First-principles data

Compound, Symmetry, Method, Remark, Formation energy [eV/atom], experimental value
NaLaTe2, R-3m, r2SCAN, -, -1.67, -
Mo₂VC₂, No. 166, r²SCAN+D3(BJ), -, -0.30, -
vacancy-ordered double perovskite cesium hexachloroplumbate(IV), -, MS2, doubtful: it includes the strain energy of another functional's geometry, -1.50, -
MgCd₃Hg₂Te₆, No. 156, r2SCAN, -, -0.52, -
Li2GeMoN4, I-4, HSE06, doubtful: two programs disagree under PBEsol, -0.43, -
PbHg₂S₃, No. 9, r²SCAN+SOC, doubtful: it includes the strain energy of another functional's geometry, -0.28, -
RhNi₂Co₃, No. 123, HSE06, doubtful: it relaxed to a cell whose proportions differ from the given one's by over 8%, -0.18, -
ordered NbW₀.₅Mo₀.₅, No. 12, PET-MAD-S 1.6 (machine-learned potential), -, -0.04, -
Cu₂HfAs₂, No. 164, LDA, doubtful: it includes the strain energy of another functional's geometry, -0.42, -
CsIrSe2, R3m, SevenNet-l3i5 (machine-learned potential), -, -0.54, -
Zn2Y, Fd-3m, MACE-MPA-0 (machine-learned potential), -, -0.35, "Zn2Y (Imma): formation enthalpy = -143.8 kJ/mol (powder, 298 K, zinc vapour pressure by dew point)"
WMo7, Cmmm, PET-OMAD-S (machine-learned potential), -, 0.00, -
TiTaCu, P4/nmm, PBEsol, -, -0.08, -
ordered Sn₀.₂Ge₀.₈, No. 74, r²SCAN+rVV10, -, 0.04, -
MnCo₃, No. 166, optB86b-vdW, doubtful: it includes the strain energy of another functional's geometry, 0.18, -
Sr2AlNbO6, Fm-3m, TM, -, -3.16, -
InAl3Sb2P2, P3m1, r2SCAN, -, -0.37, -
Ta2V3Cu, R-3m, BEEF-vdW, -, 0.01, -
Ba₃Sc₂ZrS₉, No. 164, r2SCAN, -, -2.04, -
In3Sn2GeSb3, R3, r2SCAN, -, 0.02, -
YHf₂N₃, No. 164, LDA, -, -2.43, -
Pd₂SiGeS₈, No. 2, r²SCAN+D3(BJ), -, -0.49, -
Sr₂Mn₂OTe₂F₂, No. 139, vdW-DF2, -, -2.20, -
ZrGaInAl, Pmmm, r2SCAN, -, -0.37, -
SrHfPt₂, No. 123, LDA, -, -0.98, -
Pb₅SSe₂Te₂, No. 107, PBEsol, -, -0.44, -
TaIr₃, No. 194, MACE-MPA-0 (machine-learned potential), -, -0.62, -
HfZr2Ti3Nb3Ga3, Cmm2, PBEsol, -, -0.28, -
Ag₂Cu₃Al₃, No. 155, PET-OMAD-S (machine-learned potential), -, -0.09, -
Ta₃W₂Ru, No. 156, PET-MAD-S 1.6 (machine-learned potential), -, -0.10, -
Al₄BNAs₄, No. 160, r2SCAN, -, -0.38, -
SrH₂PbO₂BrCl, No. 8, PBEsol+D3(BJ), -, -1.73, -